{"compound": "CdSn5Te6", "space_group": "C2/m", "method": "r²SCAN", "a-axis lattice constant [Å]": 7.737, "unit cell dimension b [Å]": 13.41, "c lattice constant [Å]": 7.745, "ρ_calc [g/cm³]": 6.448, "average nearest-neighbor distance [Å]": 3.123, "∠(a, c) of the conventional cell [°]": 109.4}
{"compound": "wolfram", "system": "uniaxially strained by -1% along [110]", "method": "TM", "V/N [Å^3/atom]": 15.8, "experiment": "unstrained W (Im-3m): volume = 15.85 Å³/atom (298 K, diffraction)"}
{"compound": "SnGeSSe3", "space_group": "P3m1", "system": "+2.4% biaxial strain in the (0001) plane", "method": "BEEF-vdW", "energy difference ΔE with respect to the unstrained lattice [meV/atom]": 9.874, "half-trace of the in-plane stress tensor (compression negative) [GPa]": 2.345}
{"compound": "ilmenite zinc tin trioxide", "system": "uniaxially strained by -1% along [0001]", "method": "HSE", "a-axis lattice constant [Å]": 5.313, "c lattice constant [Å]": 14.00, "ρ_calc [g/cm³]": 6.759, "average nearest-neighbor distance [Å]": 2.034, "shortest O–neighbor distance in the first coordination shell [Å]": 2.034, "maximum first-shell O–neighbour separation r_max [Å]": 2.300, "experiment": "unstrained ZnSnO3 (R-3): a = 5.284, c = 14.091 Å (powder, X-ray diffraction)"}
{"compound": "tetragonal dimolybdenum nitride", "method": "r²SCAN", "calculated band gap [eV]": 0.00, "experiment": "Mo2N (phase not stated): band gap = 0 eV (a metal, no gap)"}
{"compound": "P3-NaVS2", "system": "uniaxially strained by -1% along [11-20]", "method": "GGA-PBEsol", "remark": "not the ground state", "density of states N(E) averaged over approximately EF ± 0.2 eV [states/eV per atom]": 0.993, "mean magnitude of the group velocity on the Fermi surface [10⁵ m/s]": 0.887, "spin polarisation in the vicinity of the Fermi level [%]": 98.29, "maximum local spin moment [Bohr magnetons]": 1.811, "energy difference ΔE with respect to the unstrained lattice [meV/atom]": -0.653, "uniaxial stress (tension positive) [GPa]": 0.240}
{"compound": "C4H4AlI3N2", "space_group": "P-1", "system": "fixed C4H4GaI3N2 cell", "method": "r2SCAN+D3(BJ)", "average nearest-neighbor distance [Å]": 1.489, "average Al-site bond length (first coordination sphere) [Å]": 1.972}
{"compound": "1T-hafnium(IV) sulfide", "space_group": "P-3m1", "system": "uniaxially strained by +1% along [0001]", "method": "r²SCAN", "calculated band gap [eV]": 1.29, "experiment": "HfS2 (P-3m1): band gap = 1.96 eV (n-type)"}